Simulation summary

GGA-PBE run on Pb5Se3Te2 (C2/m), (100) surface, 12.9 Å film finished: calculated energy band gap = 0.65 eV
r2SCAN meta-GGA run on Cd₂SeS (Pmn2₁), (1 0 0) surface plane, d_slab = 6.4 Å finished: calculated lowest direct band-gap energy E_dir = 2.014 eV
GGA-PBEsol run on Sc2Ga2SiO8 (C2/m) finished: ΔH_f = -2.64 eV atom⁻¹
HSEsol run on Mg₂SSe (P3m1), (11-20) surface plane, d_slab = 10.3 Å finished: calculated lowest direct band-gap energy E_dir = 3.824 eV
r2SCAN meta-GGA run on Fe₂Co, film, in (010) orientation,, thickness ≈ 8 Å, indexed as {110} in the underlying cubic cell, Cu substituted for the outermost Fe finished: electronic DOS in a window of about ±0.2 eV centered on the Fermi energy = 0.604 states/eV per atom, near-E_F spin polarization = -55.79 %, largest atomic spin magnetic moment = 2.813 μ_B
HSE06 hybrid DFT run on tausonite (SrTiO₃) finished: calculated largest energy gap near the Fermi level = 3.264 eV, calculated occupied-unoccupied gap = 3.264 eV [lab value: band gap = 3.2 eV (bulk)]
MACE-MPA-0 (machine-learned potential) run on Hf₂ZrC₃ (Immm) finished: ΔH_f = -0.97 eV atom⁻¹
PBE+D3(BJ) run on Mo₂Se₃Te (P-3m1), V_Te[0], 36-atom supercell finished: mean radial shift ⟨Δr⟩ of the defect's first neighbours (negative if inward) = -0.057 Å, largest host-atom relaxation distance = 0.063 Å
PET-OMAD-S+D3(BJ) (machine-learned potential) run on K₂TeCl₆ (Fm-3m) finished: volume per atom = 26.6 Å³/atom [lab value: volume = 28.96 Å³/atom (diffraction)]
revPBE run on SrCu₂O₃ (Cmmm), (1 0 0) surface plane, d_slab = 8.0 Å finished: CBM depth below vacuum = 4.01 eV
GGA-PBE run on SnSi₄C₅ (R3m), B_C (site 4 of 5), 1/15 substitution finished: lattice parameter a = 3.201 Å, unit-cell parameter c = 39.76 Å, ⟨d_NN⟩ (dopant site, 4-fold coordination) = 1.980 Å, relative change in volume per atom = 1.390 %
LAK run on GeBiSbTe₃Se, nanosheet finished: IP = 5.12 eV
r2SCAN meta-GGA run on CuPt-ordered In2PAs (R3m), (11-20) surface, 8.4 Å film finished: mean nearest-neighbour distance = 2.556 Å, film thickness t from the outermost nuclear positions = 7.076 Å, shortest interatomic distance = 2.522 Å
GFN1-xTB (tight binding) run on Si₅C₇ (Cm) finished: electronic DOS in a window of about ±0.4 eV centered on the Fermi energy = 0.146 states/eV per atom
GGA-PBE run on gamma-TiAl (P4/mmm), (1 1 0) surface plane, d_slab = 12.0 Å finished: surface energy per unit area = 1.64 J/m^2
r2SCAN meta-GGA run on WMoS₂Se₂ (Pm), nanosheet, 2 layers thick (remark: doubtful) finished: IP = 5.93 eV
GGA-PBEsol run on WMoC (Pna2₁) finished: electronic DOS in a window of about ±0.4 eV centered on the Fermi energy = 0.529 states/eV per atom
GGA-PBEsol run on ZnSiN₂ (R3m), (11-20) surface plane, d_slab = 4.6 Å finished: mean nearest-neighbour distance = 1.744 Å, film thickness t from the outermost nuclear positions = 3.608 Å, shortest interatomic distance = 1.641 Å
GGA-PBEsol run on zinc-blende GaSb (F-43m), (1 1 0) surface plane, d_slab = 8.6 Å finished: IP = 4.56 eV [lab value: ionisation energy = 4.91 eV ((110) face)]
GGA-PBE run on TiPtSi2 (Pmn21), (100) surface, 3.6 Å film finished: IP = 3.86 eV
GGA-PBE run on double perovskite Sr₂NiWO₆ (I4/m), (1 0 0) surface plane, d_slab = 11.2 Å (remark: not the ground state) finished: largest atomic spin magnetic moment = 1.493 μ_B
HSE06 hybrid DFT run on Mo₂SeSTe₂, nanosheet (remark: doubtful: it includes the strain energy of another functional's geometry) finished: ΔE_mix vs. isostructural 2D MoSTe and 2D MoSeTe = -2.741 meV/atom
AM05 run on nitratine (NaNO₃) (R-3c), Hg_Na, 1/8 substitution (remark: doubtful: it includes the strain energy of another functional's geometry) finished: substitutional energy = 4.19 eV
DFT-LDA run on NiZnSe₂ (R-3m), In_Zn, -1.6% (0001) biaxial strain ({111} of the parent cubic lattice), 1 out of 7 replaced finished: electronic DOS in a window of about ±0.4 eV centered on the Fermi energy = 0.591 states/eV per atom